Cs2NaLiZn2Se4 (C222) / r2SCAN+SOC / mean atomic volume: 27.3 Å³ per atom
CdPbGeO4 (Pmc21), +1.6% biaxial strain in the (100) plane / HSEsol+SOC / mean atomic volume: 13.8 Å³ per atom
germanium(IV) selenide (I-42d), under biaxial strain of +3% in the (110) plane / rVV10 (remark: doubtful: it relaxed to a cell whose proportions differ from the given one's by over 8%) / mean atomic volume: 28.8 Å³ per atom
PbAt2 (Cmc2_1) / rVV10 / mean atomic volume: 45.2 Å³ per atom
GaAl2P3 (I-4m2), +2.4% uniaxial strain along [001] / PBEsol / mean atomic volume: 20.5 Å³ per atom
LaCuAs2 (R-3m) / PBEsol / mean atomic volume: 20.3 Å³ per atom
MgCdZnO3 (magnesium cadmium zinc oxide) (P-3m1) / PBEsol / mean atomic volume: 10.6 Å³ per atom
BaNiCl6 (barium nickel chloride) (R-3m) / LDA / mean atomic volume: 21.8 Å³ per atom
NiAs-type aluminium arsenide, under uniaxial strain of +2% in the [0001] direction / AM05 / mean atomic volume: 18.1 Å³ per atom [measured: unstrained AlAs (F-43m): volume 22.67 Å³/atom (diffraction)]
Zn5SSe4 (I-4m2) / r2SCAN+D3(BJ)-ATM / mean atomic volume: 21.8 Å³ per atom
GdScO2 (gadolinium scandium oxide) (R-3m) / MACE-MPA-0 (machine-learned potential) / mean atomic volume: 17.8 Å³ per atom
Ca8AgAu3 intermetallic (P422) / r2SCAN / mean atomic volume: 29.8 Å³ per atom
Ba3Sr3As2PBr3 (Cm), +3.6% biaxial strain in the (010) plane / PBEsol / mean atomic volume: 35.8 Å³ per atom
YLu3Ag2O4 (yttrium lutetium silver oxide) (Amm2) / r2SCAN / mean atomic volume: 17.2 Å³ per atom
TaWMoRh (P4mm) / vdW-DF3-opt2 / mean atomic volume: 15.8 Å³ per atom
In2Ga2P3Sb (R3m) / PET-OMAD-S (machine-learned potential) / mean atomic volume: 24.8 Å³ per atom